DFT results

hafnon (HfSiO4) by GLLB-SC -> computed bandgap 8.9 eV [experimental value: HfSiO4 (amorphous): band gap 6.0 eV]
HgAs2O6 in P-31m by GW (G0W0@PBE) -> computed bandgap 1.9 eV
CsCrS2 (cesium chromium sulfide) in R-3m by DFT (LDA) -> computed bandgap 0.9 eV
intermetallic TiW in Cmmm by PBE+rVV10L -> computed bandgap 0.0 eV
GaSe in P-6m2 by HSE06@PBE -> computed bandgap 1.5 eV [experimental value: band gap 1.99 eV (band-edge photoluminescence peak)]
beta-NaS in P6_3/mmc by HSE06@PBE -> computed bandgap 2.3 eV
ordered Al0.5In0.5N in Cm by GW (G0W0@PBE) -> computed bandgap 2.4 eV [experimental value: Al0.5In0.5N (alloy, wurtzite, P63mc): optical gap 2.56 eV (film, sputtered on sapphire, degenerate n-type 10^20-10^21 cm-3, Burstein-Moss shifted)]
MgScSe2I in I-4m2, (1 0 0) facet, 8.5-Å-thick slab by rev-vdW-DF2 -> computed bandgap 0.7 eV
CsPbBr3 (cesium lead bromide) in I4/mcm, (1 0 0) facet, 12.2-Å-thick slab by PBE+D3 -> computed bandgap 2.3 eV
Ba2CdAs2 (barium cadmium arsenide) in Cmc2_1, (1 0 0) facet, 9.1-Å-thick slab by DFT-r2SCAN -> computed bandgap 0.8 eV
Si2WGeO8 in I-42m by rev-vdW-DF2 -> computed bandgap 1.2 eV
KSnAs (potassium tin arsenide), film, in (10-10) orientation,, with a thickness of about 7 Å by DFT-r2SCAN -> computed bandgap 0.5 eV
Nb in Im-3m, (1 1 1) facet, 4.8-Å-thick slab by DFT (LDA) -> computed bandgap 0.0 eV [experimental value: bulk Nb (Im-3m): band gap 0 eV (a metal, no gap)]
PdSb2 (palladium antimonide) in Pa-3, (0 0 1) facet, 9.7-Å-thick slab by DFT-PBEsol -> computed bandgap 0.0 eV [experimental value: bulk PdSb2 (Pa-3): band gap 0 eV (a metal, no gap)]
In2GaS4 (indium gallium sulfide) in P3m1 by DFT (LDA) -> computed bandgap 0.0 eV
ordered Mg0.5Zn0.5O in P3m1 by PBEsol+D3 -> computed bandgap 1.8 eV [experimental value: Mg0.5Zn0.5O (alloy): band gap 4.5 eV (film, metastable solid solution)]
Pd2GaSb (palladium gallium antimonide) in Pmn2_1 by DFT-r2SCAN -> computed bandgap 0.0 eV
TiSnSi2S8 in P-42m by PBE0 -> computed bandgap 1.8 eV
OsS2 (osmium sulfide) in Pnnm by DFT-HSE06 -> computed bandgap 1.0 eV [experimental value: OsS2 (pyrite, Pa-3): optical gap 2.0 eV (polycrystal)]
Sb2SeSTe in P2/m by DFT-HSE06 -> computed bandgap 0.7 eV
Si3H in P-3m1, sheet, 2 layers by HSE06@PBE -> computed bandgap 1.5 eV
wolframite-type ScTaO4 in P2/c by B3LYP -> computed bandgap 6.1 eV
SnPtS4 in P2/m, sheet, 2 layers by HSE06@PBE -> computed bandgap 2.0 eV
paraguanajuatite (Bi2Se3), 2D form, 1 layer thick by DFT (LDA) -> computed bandgap 0.8 eV [experimental value: Bi2Se3 (tetradymite-type layered, R-3m): optical gap 0.82 eV (few layers, film, 2 layers, optical absorption)]
SrCdSi3 in I4mm by revPBE+D3(BJ) -> computed bandgap 0.0 eV
LaMnSi2 (lanthanum manganese silicide) in Cmcm by DFT-PBE -> computed bandgap 0.0 eV
W, (001) film, about 14 Å thick, with Ti for the outermost W by DFT (LDA) -> computed bandgap 0.0 eV
InTe (indium telluride) in R3m, 2D form, number of layers: 3 by PBE+D3(BJ) -> computed bandgap 0.7 eV [experimental value: InTe (P63/mmc): band gap 2.1 eV (film, 1 layer, scanning tunnelling spectroscopy)]
ordered Cd0.5Zn0.5Te in P3m1 by HSE06@PBE -> computed bandgap 1.5 eV
rock-salt CdTe, (1 1 0) facet, 10.7-Å-thick slab by DFT-PBE -> computed bandgap 0.0 eV [experimental value: bulk CdTe (phase not stated): band gap 1.44 eV (298 K, one of two phases listed, phase not identified)]
wurtzite AlP, (10-10) facet, 16.7-Å-thick slab by DFT (LDA) -> computed bandgap 1.7 eV [experimental value: bulk AlP (zinc blende, F-43m): band gap 2.43 eV (298 K)]
NiAs-type AuSn, (11-20) facet, 4.3-Å-thick slab by LDA (VWN) -> computed bandgap 0.0 eV [experimental value: bulk AuSn (B8_1, P63/mmc): band gap 0 eV (a metal, no gap)]